Formula  Space group  Case  Method  Remark  Atomic volume [Å³/atom]  expt.
rhombohedral ordered Ga0.6Al0.4As0.4Sb0.6  R3m  -  DFT-HSE06  -  26.5  -
hexagonal AlCu  P6/mmm  -2.4% [1-100] uniaxial strain  AM05  -  14.7  unstrained AlCu (C2/m): volume 14.03 Å³/atom (diffraction)
trigonal SnGeSi4  P3m1  2 GPa  GFN1-xTB (tight binding)  -  23.3  -
Ta2WB6  R-3m  -  r2SCAN+rVV10  -  9.0  -
rhombohedral CuSnS3  R-3  -  rVV10  -  21.7  -
triclinic ScBrCl2  P1  -  SCAN+rVV10  -  27.1  -
tetragonal ordered Hf0.5Ti0.5NbGe  I4mm  -  DFT-PBEsol  -  17.2  -
rhombohedral AuCrS2  R-3m  -  DFT-r2SCAN  -  19.3  AuCrS2 (R3m): volume 18.78 Å³/atom (diffraction)
orthorhombic MgLaAgSiGe  C2221  -  r2SCAN+SOC  -  20.9  -
monoclinic V3Zn6Al2Ga  C2/m  6 GPa  DFT-r2SCAN  -  13.2  -
WTiSi3C5  P3m1  -0.8% uniaxial strain along [11-20]  r2SCAN+D3(BJ)-ATM+SOC  -  11.3  -
RbCeS2  R-3m  -  SOGGA11  -  31.9  volume 29.77 Å³/atom (293 K, diffraction)
Al2B3P4As  R3m  -  r2SCAN+SOC  -  15.5  -
rhombohedral ordered In0.4Ga0.6Sb0.2As0.8  R3m  -  optB88-vdW  -  27.3  -
cubic Rh3Ir  Pm-3m  -3% [001] uniaxial strain  DFT-r2SCAN  -  13.7  -
trigonal IrPt2Al2  P-3m1  10 GPa  sX-LDA  -  13.8  -
SrZn2AlSi  Imm2  -  DFT-PBEsol  -  19.0  -
trigonal Se  -  6 GPa  DFT (LDA)  -  20.4  Se (P3221) at ambient pressure: volume 27.10 Å³/atom (diffraction)
tetragonal Sr2MnTeO6  I4/m  -  DFT-HSE06  not the ground state  13.0  -
tetragonal V2MnIr2Ru  I4mm  -  DFT-r2SCAN  doubtful: it relaxed to a cell whose proportions differ from the given one's by over 8%  13.9  -
LaPdSn  P-62m  -  DFT-PBEsol  -  23.2  -
Ca2CuPtN  P4/mmm  -  DFT-r2SCAN  -  17.6  -
rock-salt SrTe  Fm-3m  -  DFT-PBEsol  -  36.2  -
monoclinic NiFe  C2/m  -  DFT-r2SCAN  -  11.2  NiFe (P4/mmm): volume 11.49 Å³/atom (diffraction)